With SevenNet-l3i5 (machine-learned potential), we obtain for MoReC2Se2 (P2/m) a cell volume per atom of 16 Å³/atom. Calculations on villiaumite (NaF) with PBE+D4 yield a cell volume per atom of 13 Å³/atom. As measured, NaF (Fm-3m) has a volume of 12.49 Å³/atom (341 K, diffraction). With MACE-MPA-0 (machine-learned potential), we obtain for Ni<sub>3</sub>Au<sub>3</sub>Sn<sub>2</sub> (Pm) a cell volume per atom of 16 Å³/atom. With r²SCAN+rVV10, we obtain for ordered Ge<sub>0.75</sub>Si<sub>0.25</sub>O<sub>2</sub> (Pmm2) a cell volume per atom of 9 Å³/atom. With PBE, we obtain for NbWO<sub>4</sub> (Cmmm) (+1% biaxial strain in the (001) plane) a cell volume per atom of 12 Å³/atom. Calculations on IrPtAgAl (P4mm) with SevenNet-l3i5 (machine-learned potential) yield a cell volume per atom of 15 Å³/atom. With EAM (force field), we obtain for PtAu (Imma) a cell volume per atom of 17 Å³/atom. Calculations on BiPd (P2<sub>1</sub>/c) with PBEsol yield a cell volume per atom of 21 Å³/atom. As measured, BiPd (P63/mmc) has a volume of 22.04 Å³/atom (diffraction). With PBE+D3, we obtain for MgZnNF (P-6m2) a cell volume per atom of 12 Å³/atom. With PBE+D3(BJ), we obtain for HfSnSe<sub>4</sub> (P-3m1) (at 6 GPa) a cell volume per atom of 22 Å³/atom. Calculations on ordered Hf<sub>0.6</sub>Zr<sub>0.4</sub>N (R-3m) (-2% biaxial strain in the (0001) plane) with PBE yield a cell volume per atom of 12 Å³/atom. With PBE, we obtain for YSc2N3 (Cmcm) (-0.75% uniaxial strain along [010]) a cell volume per atom of 15 Å³/atom.